Ca2ZnGa6 (C2/m), (110) surface, 10.1 Å film by r2SCAN+D3(BJ) (remark: doubtful: it includes the strain energy of another functional's geometry) -> surface energy per unit area 1.0 J m⁻²
Sn2InNi8(001) surface (#71), 10.9 Å film by LDA -> electron work function 4.9 eV
Pd12VY3 (#123), neutral Pd-site vacancy (site 1 of 5), 32-atom cell, from the pure elements by PBEsol -> E_f 1.8 eV
AlGa3Ca (#107) by PBEsol (remark: without LO-TO splitting) -> highest Γ-point phonon frequency 355 cm-1
Ni5Pt4Fe4 (#2), substitutional Ga impurity at the Ni site (next to 4 Fe and 8 Ni), 1 in 10 by WC (remark: doubtful: it includes the strain energy of another functional's geometry) -> energy of substitution -0.4 eV
MoTa2Zr2C5 (#8), substitutional Nb impurity at the Ta site (site 1 of 2), 1 in 6 by LDA -> density of electronic states g(E) within roughly 0.4 eV on either side of the Fermi level 0.315 states/eV per atom
ordered Sn0.1875Ge0.4375Si0.375 (#160), neutral Si-site vacancy (site 1 of 6), 48-atom cell, from the pure elements by r2SCAN (remark: doubtful) -> E_f 2.9 eV
PdMoV2(110) surface (#123), 10.8 Å film by LDA -> theoretical E_gap 0.0 eV
TiSi3C4(010) surface (#8), 4.7 Å film by PET-OMat-S+D3(BJ) (machine-learned potential) -> surface energy per unit area 2.6 J m⁻²
Mg6CrWN8 (Cm) by HSE06 -> energy of mixing ΔE_mix (reference states: Mg3CrN4 and Mg3WN4, both in space group C2/m) 10.65 meV/atom
TbAl2Si2 (P-3m1), (11-20) surface, 4.2 Å film by PBEsol -> mean nearest-neighbour distance 2.559 Å, film thickness (nucleus to nucleus) 2.460 Å, minimum interatomic distance 2.481 Å
CoSb2-type iridium pernitride by optB88-vdW -> theoretical maximum bandgap in the neighbourhood of the Fermi energy 0.445 eV, theoretical energy gap between occupied and unoccupied states 0.445 eV
VSiC2 (#156), neutral vanadium self-interstitial, 48-atom cell by optB86b-vdW -> density of electronic states g(E) within roughly 0.4 eV on either side of the Fermi level 0.463 states/eV per atom
NiPdCoFe(110) surface (#99), 3.6 Å film by HSE06 (remark: doubtful) -> near-E_F spin polarization -32.40 %
HgZn3Te4 (Pmm2) by HSE06 -> theoretical maximum bandgap in the neighbourhood of the Fermi energy 1.455 eV, theoretical energy gap between occupied and unoccupied states 1.455 eV
Cr2B (dichromium boride) (#70), (010) slab, 3.6 Å film by r2SCAN+rVV10 -> theoretical E_gap 0.0 eV; vs experimental value: bulk Cr2B (Fddd): band gap 0 eV (a metal, no gap)
ZnPbSe2 (#186), substitutional Ga impurity at the Pb site, 1 in 8 by rev-vdW-DF2 (remark: doubtful) -> energy of substitution 0.6 eV
Ti2V6C4As3P (Cm) by r2SCAN (remark: doubtful: the average over energy may be far from the value at the Fermi level itself, and can even change the other way) -> density of electronic states g(E) within roughly 0.4 eV on either side of the Fermi level 0.410 states/eV per atom
lithium niobate-type zinc metagermanate by HSE06@PBE -> theoretical E_gap 3.6 eV
BaSiF6 (barium silicofluoride) (#225) by rev-vdW-DF2 -> V/N 20 Å³/atom; vs experimental value: BaSiF6 (R-3m): volume 13.08 Å³/atom (diffraction)
VAgRb2Se4 (#70), substitutional W impurity at the vanadium site, 1 in 4 by HSE06 (remark: doubtful) -> theoretical maximum bandgap in the neighbourhood of the Fermi energy 1.429 eV
ZrBaAs2O8 (#147), substitutional Sb impurity at the As site, 1 in 6 by r2SCAN (remark: doubtful) -> energy of substitution 1.2 eV
GdKTe2 (#166), neutral H interstitial, 28-atom cell by r2SCAN -> maximum spin magnetic moment on a single atom 6.867 Bohr magnetons
FeRuSi(100) surface (#63), 3.8 Å film by rVV10+SOC -> maximum spin magnetic moment on a single atom 1.717 Bohr magnetons, magnitude of the largest atomic orbital magnetic moment 0.081 Bohr magnetons